Calculated properties

When HfTi₂N₂O [I4mm, #107] is calculated with PBEsol, the E_f is -2.13 eV atom⁻¹.

We ran PET-OMat-S (machine-learned potential) on Al-site Ga (Ga_Al) in L21 VMn₂Al (site fraction 1/8) and found that its substitution energy E_sub is 0.33 eV.

When Sc-site Ti (Ti_Sc) in cubic Laves phase ScNi₂ (site fraction 1/8) is calculated with PBE, the electronic DOS in a window of about ±0.4 eV centered on the Fermi energy is 0.902 states/eV per atom.

When the (0 0 1) face of α-iron (slab thickness = 4.2 Å) is calculated with r2SCAN, the magnetization M is 3.03 Bohr magnetons per atom.

We ran PBEsol on a neutral missing N atom (V_N) (next to 1 Al and 3 B) in AlBN₂ [R3m, #160] (28-atom simulation cell) and found that its total spin moment per cell is 0.999 μ_B and its maximum site-projected spin moment is 0.072 μ_B.

We ran PBE on FeCo₂Pt [Pmmm, #47] and found that its electronic DOS in a window of about ±0.2 eV centered on the Fermi energy is 0.973 states/eV per atom, its mean Fermi speed is 2.983 10⁵ m/s, its spin polarization ratio near the Fermi energy is -53.70 % and its maximum site-projected spin moment is 2.675 μ_B.

When the (0 1 0) face of Hg₂ZnTe₃ [Imm2, #44] (slab thickness = 13.8 Å) is calculated with r²SCAN+rVV10, the IP is 5.18 eV.

When an atomically thin sheet of tantalum diselenide (TaSe₂) [P6₃/mmc, #194] (thickness of 2 layers) is calculated with PBE+D3(BJ), the mean nearest-neighbour distance is 2.595 Å, the z_max − z_min of the atomic positions is 9.564 Å and the average layer spacing d_avg is 6.196 Å.

When the (1 1 0) face of ZrSnS₄ [Imma, #74] (slab thickness = 5.1 Å) is calculated with optB88-vdW, the calculated E_g (direct) is 1.234 eV.

We ran PBE on zinc blende mercury sulfide and found that its V/N is 27.2 Å³/atom. In the lab, it shows a volume of 25.05 Å³/atom (diffraction).

We ran PBE+D3(BJ) on the (0 1 0) face of potassium nitrate-IV (slab thickness = 7.9 Å) and found that its IP is 6.06 eV.

When the (11-20) surface of ZrTiVN3 [P3m1] (9.1 Å film) is calculated with PBEsol, the work function Φ is 3.07 eV.

When a neutral missing Zn atom (V_Zn) in B2 TiZn (Zn-rich limit, 32-atom supercell) is calculated with revTPSS (remark: doubtful: it includes the strain energy of another functional's geometry), the defect formation enthalpy ΔH_f is 2.25 eV.

When a sheet of Ge2PBr [Pmn21] (2 layers) is calculated with LDA, the IP is 5.72 eV.

We ran AM05 on BeGeAsP [Pm, #6] (remark: doubtful: it includes the strain energy of another functional's geometry) and found that its energy relative to the composition-weighted average of BeGeAs₂ and BeGeP₂ in their R3m forms is 7.143 meV/atom.

When a neutral missing Ta atom (V_Ta) in TaWSSe₃ [P3m1, #156] (24-atom simulation cell) is calculated with r²SCAN+rVV10, the electronic DOS in a window of about ±0.4 eV centered on the Fermi energy is 0.224 states/eV per atom.

When Ge-site P (P_Ge) (next to 4 Ge) in ordered Si₀.₅Ge₀.₅ [R3̄m, #166] (site fraction 1/16) is calculated with r2SCAN, the substitution energy E_sub is 0.52 eV.

When the (001) surface of rock-salt HfC [Fm-3m] (4.6 Å film) is calculated with PBE, the work function Φ is 3.09 eV. In experiments on HfC (Fm-3m), the work function is 4.63 eV.

When the (101̄0) face of wurtzite zinc telluride (slab thickness = 11.1 Å) is calculated with HSE06@PBE, the IP is 5.63 eV. As measured, ZnTe (cubic) has an ionisation energy of 5.76 eV (298 K, photoelectric threshold).

We ran WC on B2 GaCo [Pm-3m] and found that its calculated E_g is 0.00 eV.

When the (112̄0) face of InAl₂N₂P [P3m1, #156] (slab thickness = 6.9 Å) is calculated with PBEsol, the IP is 5.02 eV.

We ran PBEsol on HfTaNbC₃ [Imm2, #44] and found that its electronic DOS in a window of about ±0.4 eV centered on the Fermi energy is 0.286 states/eV per atom.

When the (1 1 0) face of L10 PtFe [P4/mmm, #123] (slab thickness = 5.7 Å) is calculated with PBEsol, the specific surface energy is 2.54 J m-2.

When O-site N (N_O) (site 6 of 6) in MgSnGeO₅ [Amm2, #38] (site fraction 1/30) is calculated with r2SCAN, the total spin moment per cell is 1 μ_B and the maximum site-projected spin moment is 0.670 μ_B.

When Mg₃Pb₃S₅Se [P3m1, #156] is calculated with PBEsol, the unit-cell edge length a is 3.926 Å and the cell parameter along the c axis is 19.73 Å.

When a neutral missing Ti atom (V_Ti) (site 1 of 3) in Ti₃HfCN₃ [R3m, #160] (biaxially strained by +4.5% in the (0001) plane, supercell of 32 atoms, pure-element chemical potentials) is calculated with PET-OMat-S (machine-learned potential), the defect formation enthalpy ΔH_f is 3.14 eV.

When fcc Ca [Fm-3m] is calculated with SCAN, the electronic DOS in a window of about ±0.2 eV centered on the Fermi energy is 1.146 states/eV per atom.

We ran revPBE on the (111) surface of L12 LaPb3 [Pm-3m] (8.6 Å film) and found that its work function Φ is 3.31 eV.

We ran PBE on the (0 1 0) face of Nb₆AsP₅ [Imm2, #44] (slab thickness = 15.1 Å) and found that its electronic DOS in a window of about ±0.2 eV centered on the Fermi energy is 0.414 states/eV per atom.

When ordered MgSi₀.₅Ge₀.₅O₃ [Cm, #8] is calculated with SevenNet-0 (machine-learned potential), the E_f is -2.48 eV atom⁻¹.

We ran PBEsol on the (0 0 1) face of rock salt lead telluride [Fm3̄m, #225] (slab thickness = 13.1 Å) and found that its specific surface energy is 0.23 J m-2.

We ran r2SCAN on the (1 1 0) face of ordered TiGa₀.₅Al₀.₅ [Pmmm, #47] (slab thickness = 11.6 Å) and found that its specific surface energy is 1.80 J m-2.